Calculated properties

Formula  Symmetry  Functional  V/N [A^3/atom]  experiment
BN  P6₃mc  HSE  5.8  BN (F-43m): volume 5.91 Å³/atom (diffraction)